First-principles data

Q: What does r²SCAN give for La3Y2Bi4Sb (Imm2)?
A: The formation energy is -1.3 eV/atom.

Q: What does HSE06 give for trigonal RuNiSi (ruthenium nickel silicide) (#156)?
A: The formation energy is -0.5 eV/atom.

Q: What does PET-MAD-S 1.6 (machine-learned potential) give for monoclinic FrGaS2 (francium gallium sulfide) (#15)?
A: The formation energy is -1.2 eV/atom.

Q: What does BEEF-vdW give for monoclinic KRuO3 (potassium ruthenium oxide) (#14) (remark: doubtful: it includes the strain energy of another functional's geometry)?
A: The formation energy is -1.3 eV/atom.

Task: estimate the HSE06 result for tetragonal Ca2Au10AlGa intermetallic (#115) (remark: doubtful: it includes the strain energy of another functional's geometry).
Answer: formation energy -0.5 eV/atom

Q: What does LDA give for cubic CZr2 (remark: doubtful: it includes the strain energy of another functional's geometry)?
A: The formation energy is -0.7 eV/atom.

Task: estimate the SevenNet-0 (machine-learned potential) result for rhombohedral Ti2Pt3Zn2 intermetallic (#166).
Answer: formation energy -0.8 eV/atom

Task: estimate the r²SCAN result for tetragonal PdSn4 intermetallic (#125).
Answer: formation energy -0.1 eV/atom
Experiment gives PdSn4 (Ccce) a formation enthalpy of -135 kJ/mol.

Task: estimate the r²SCAN result for monoclinic GeNb4Pd4Si3 (#6).
Answer: formation energy -0.7 eV/atom

Q: What does r²SCAN give for Co6Cu2AgAl6 (Fmmm) (remark: doubtful: it includes the strain energy of another functional's geometry)?
A: The formation energy is -0.2 eV/atom.

Q: What does SCAN+rVV10 give for Ti6C3SO (C2) (remark: doubtful: it includes the strain energy of another functional's geometry)?
A: The formation energy is -1.4 eV/atom.

Task: estimate the SOGGA result for Ga7Al3 (C2/m) (remark: doubtful: it includes the strain energy of another functional's geometry).
Answer: formation energy 0.0 eV/atom

Q: What does MACE-MPA-0 (machine-learned potential) give for monoclinic B2CaCo4Ga2Sr (#5)?
A: The formation energy is -0.2 eV/atom.

Q: What does HSE06 give for rhombohedral Rh3Ga2Al2 intermetallic (#166) (remark: doubtful: it includes the strain energy of another functional's geometry)?
A: The formation energy is -1.0 eV/atom.

Task: estimate the HSE06 result for orthorhombic Al2InP2Sb (#44).
Answer: formation energy -0.4 eV/atom

Q: What does MS1 give for monoclinic IrPt2S6 (iridium platinum sulfide) (#12) (remark: doubtful: it includes the strain energy of another functional's geometry)?
A: The formation energy is -0.3 eV/atom.

Q: What does optPBE-vdW give for monoclinic FeAs4 (iron arsenide) (#12)?
A: The formation energy is -0.1 eV/atom.

Task: estimate the PBEsol result for trigonal Mg2CdZnSe4 (magnesium cadmium zinc selenide) (#156).
Answer: formation energy -0.9 eV/atom

Task: estimate the SOGGA result for orthorhombic BiAlO3 (bismuth aluminum oxide) (#54) (remark: doubtful: it includes the strain energy of another functional's geometry).
Answer: formation energy -2.1 eV/atom

Task: estimate the rev-vdW-DF2 result for InGa3TeSe2S (Pm).
Answer: formation energy -0.5 eV/atom

Q: What does r2SCAN+rVV10 give for trigonal As2C2Nb3Ti (#156) (remark: doubtful: it includes the strain energy of another functional's geometry)?
A: The formation energy is -0.9 eV/atom.

Task: estimate the r²SCAN result for M-fergusonite LuNbO4 (remark: doubtful: it includes the strain energy of another functional's geometry).
Answer: formation energy -3.5 eV/atom

Task: estimate the TM result for orthorhombic HfTiRh6In4 intermetallic (#38) (remark: doubtful: it includes the strain energy of another functional's geometry).
Answer: formation energy -0.7 eV/atom

Task: estimate the r²SCAN result for orthorhombic SrCaAg6 intermetallic (#25).
Answer: formation energy -0.2 eV/atom

Task: estimate the PBEsol result for Ba7Sb4O (C2/m).
Answer: formation energy -1.3 eV/atom

Q: What does LDA give for trigonal ZrW2O8 (zirconium tungsten oxide) (#164) (remark: doubtful: it includes the strain energy of another functional's geometry)?
A: The formation energy is -2.7 eV/atom.

Q: What does MS-B86bl give for Ag2TcBr6 (R-3) (remark: doubtful: it includes the strain energy of another functional's geometry)?
A: The formation energy is -0.2 eV/atom.

Task: estimate the LDA result for monoclinic AsSc5Se5 (#12) (remark: doubtful: it includes the strain energy of another functional's geometry).
Answer: formation energy -1.8 eV/atom

Q: What does PET-OMAD-S+D3(BJ) (machine-learned potential) give for monoclinic ScBi3S6 (scandium bismuth sulfide) (#11)?
A: The formation energy is -0.9 eV/atom.

Q: What does PET-OMat-S (machine-learned potential) give for Nb2MoSi (P42/mmc)?
A: The formation energy is -0.4 eV/atom.

Q: What does OFR2 give for monoclinic La4AgZn2Al intermetallic (#12) (remark: doubtful: it includes the strain energy of another functional's geometry)?
A: The formation energy is -0.3 eV/atom.

Task: estimate the MACE-MPA-0 (machine-learned potential) result for monoclinic Ag2LiMgSc8Zn4 (#10).
Answer: formation energy -0.2 eV/atom